As measured, CoSe2 (Pa-3) has a volume of 16.76 Å³/atom (diffraction). Calculations on trogtalite (cobalt diselenide) with vdW-DF2 yield a mean atomic volume of 19.3 Å^3/atom.
In the lab, FeSO4·H2O (C2/c) shows a bulk modulus of 45.2 GPa (high-pressure XRD). Calculations on szomolnokite (FeSO4·H2O) in C2/c with revTPSS, Reuss's bound, as under hydrostatic pressure yield a bulk modulus B_0 of 39 GPa.
With revPBE, we obtain for M-type hexaferrite SrFe12O19 a Fe spin moment of 3.62 Bohr magnetons and an O spin moment of 0.41 Bohr magnetons.
As measured, HfAu2 (I4/mmm) has a = 3.527, c = 8.663 Å (MoSi2 type). With DFT (LDA), we obtain for tetragonal HfAu2 in I4/mmm a unit-cell edge length a of 3.498 Å and a cell length c of 8.589 Å.
Experimentally, Ba2YInSe5 (Cmc21) has a band gap of 2.31 eV (powder, diffuse reflectance). With HISS, we obtain for orthorhombic Ba2YInSe5 in Cmc21 (at the r2SCAN+rVV10 geometry) a theoretical E_g (direct) of 2.40 eV.
Calculations on BiO(IO3) in Pca21 (on the r2SCAN+rVV10 structure) with LAK yield a theoretical E_g (direct) of 3.21 eV.
Calculations on orthorhombic BaDy2CuO5 in Pnma (lattice parameters and atomic positions from r2SCAN+D3) with PBEsol+U (remark: on the structure from r²SCAN+D3, of the electrons alone, at long wavelengths) yield a refractive index (RI) of 2.29 and an optical birefringence of 0.168.
With vdW-DF-cx, we obtain for cubic hafnium(IV) nitride an E_f of -1.80 eV atom⁻¹.
Experimentally, CrOCl (Pmmn) has a bulk modulus of 29 GPa (orthorhombic FeOCl-type layered ambient phase, single crystal, single-crystal x-ray diffraction in diamond anvil cell). Calculations on orthorhombic chromium(III) oxychloride in Pmmn with vdW-DF-cx, Reuss's bound, as under hydrostatic pressure yield a bulk modulus B_0 of 17 GPa.
Experimentally, AgInS2 (I-42d) has a volume of 24.16 Å³/atom (diffraction). Calculations on chalcopyrite silver indium sulfide with revPBE+D3 yield a mean atomic volume of 24.0 Å^3/atom.
Experiment gives Ta3N5 (Cmcm) a volume of 12.82 Å³/atom (diffraction). With revPBE, we obtain for orthorhombic tantalum(V) nitride a mean atomic volume of 13.1 Å^3/atom.
Calculations on Sc2Al in P63/mmc with MS2 yield a mean atomic volume of 21.2 Å^3/atom.
Experiment gives ZrSiO4 (I41/amd) a refractive index of 1.96 (zircon) and a size of the birefringence of 0.055 (zircon, at 589 nm). With HSEsol, we obtain for tetragonal zirconium silicate in I41/amd (remark: of the electrons alone, at long wavelengths) a refractive index (RI) of 1.92 and an optical birefringence of 0.0530.
In the lab, Rb2CuVS4 (Fddd) shows a volume of 26.55 Å³/atom (293 K, diffraction). With DFT (LDA), we obtain for Rb2CuVS4 in Fddd a mean atomic volume of 24.0 Å^3/atom.
In experiments on CdSO4 (Pmn21), the formation enthalpy is -933.5 kJ/mol (298 K). With hybrid DFT (HSE06), we obtain for α-cadmium sulfate an E_f of -1.44 eV atom⁻¹.
In the lab, BaTiO3 (P4mm) shows a formation enthalpy of -1659.8 kJ/mol, or -3.4405 eV/atom (298 K). Calculations on cubic barium titanate in Pm-3m with PET-MAD (a learned potential that was trained on r²SCAN), at its own relaxed structure and not DFT's yield an E_f of -3.43 eV atom⁻¹.